According to CHGNet 0.3.0 (machine-learned potential), Pt4AgTiCu4 in Pmmm (-4.5% biaxial strain in the (100) plane) (remark: without LO-TO splitting) has a highest-frequency Γ mode without LO–TO splitting of 204 1/cm.
At the PET-MAD-S 1.6 (machine-learned potential) level, ordered Ge₀.₇Si₀.₃ in No. 44 (remark: without LO-TO splitting) shows a highest-frequency Γ mode without LO–TO splitting of 398 1/cm.
According to DFT (r2SCAN), infinite-layer NiLaO₂ (-2.4% biaxial strain parallel to (001), zero out-of-plane strain) (remark: doubtful; without LO-TO splitting) has a highest-frequency Γ mode without LO–TO splitting of 626 1/cm.
According to hybrid DFT (HSE06), B₃AlSb₃As in No. 38 (at 1.5 GPa) (remark: without LO-TO splitting) has a highest-frequency Γ mode without LO–TO splitting of 624 1/cm.
At the DFT (r2SCAN) level, CoPt3 in C2/m (+2.4% biaxial strain in the (001) plane) (remark: without LO-TO splitting) shows a highest-frequency Γ mode without LO–TO splitting of 198 1/cm.
According to hybrid DFT (HSE06), Sr₃AsBr₃ in No. 221 (remark: without LO-TO splitting) has a highest-frequency Γ mode without LO–TO splitting of 147 1/cm.
According to rVV10, 1T-GeI₂ (ε_biax = +1.5% in the (0001) plane) (remark: without LO-TO splitting) has a highest-frequency Γ mode without LO–TO splitting of 156 1/cm.
According to DFT (r2SCAN), ZrS2 in Pca21 (remark: without LO-TO splitting) has a highest-frequency Γ mode without LO–TO splitting of 375 1/cm. In experiments on ZrS2 (1T trigonal (phase I), P-3m1), the highest zone-centre phonon is 332.7 cm⁻¹ (powder, Raman scattering).